monoclinic In2Ge2ScGaTe6 [C2]
functional: TM
near-Fermi-level density of states (DOS, window half-width ≈ 0.4 eV): 0.311 states/eV per atom

hexagonal Sn2Al3CuCa3 [P-62m]
functional: TM
near-Fermi-level density of states (DOS, window half-width ≈ 0.2 eV): 0.312 states/eV per atom

ZnPt2Si2 [C2/m]
functional: PET-OMat-S (machine-learned potential)
volume: 16 Å³/atom

triclinic Sc2Hg2Ag2TeS5 [P1]
functional: hybrid DFT (HSE06)
calculated direct band gap: 1.601 eV

cubic PdK2H6 [Fm-3m]
functional: DFT-PBEsol
ε(0): 6

Cu2ZnHfSe4 [I-4]
functional: r2SCAN+SOC
conduction-band effective mass: 0.55 m₀

monoclinic CdZnBeTe3 [Cc]
functional: DFT (r2SCAN)
average high-frequency dielectric constant: 7.516
mean long-wavelength refractive index: 2.742

tetragonal PbSn4GeSi2 [I-4]
functional: DFT (r2SCAN)
volume: 30 Å³/atom

trigonal sulfur [P3221]
functional: DFT (LDA)
remark: doubtful: it relaxed to a cell whose proportions differ from the given one's by over 8%; without LO-TO splitting
top zone-centre optical mode: 493 cm^-1
experimental value: S (Fddd): highest zone-centre phonon = 477 cm⁻¹ (the highest of the modes with A_g symmetry, below 20 K, by vibrational spectroscopy)

orthorhombic AlBa [Cmcm]
functional: MS1
remark: doubtful: it relaxed to a cell whose proportions differ from the given one's by over 8%
volume: 39 Å³/atom

rhombohedral ZrMgN2 [R-3m], (0001) in-plane biaxial strain of +1%
functional: LC-ωPBE
calculated direct band gap: 8.214 eV

tetragonal Au2YSi2 [I4/mmm], at the lattice parameters of YFe2Si2
functional: HSEsol
calculated band-gap energy: 0.0 eV

PtCd3 [P4/mmm], on the lattice of PtAu3
functional: DFT (r2SCAN)
average nearest-neighbor distance: 2.815 Å
average Cd-site bond length (12 nearest neighbors): 2.905 Å

Ta6RuCo [Pm-3]
functional: r2SCAN+rVV10
volume: 16 Å³/atom

Al3PSb2 [P3m1]
functional: DFT (r2SCAN)
volume: 26 Å³/atom

tetragonal Cu2CaSiS4 [I-42m]
functional: DFT (LDA)
remark: doubtful: it includes the strain energy of another functional's geometry
formation energy per atom: -1.0 eV/atom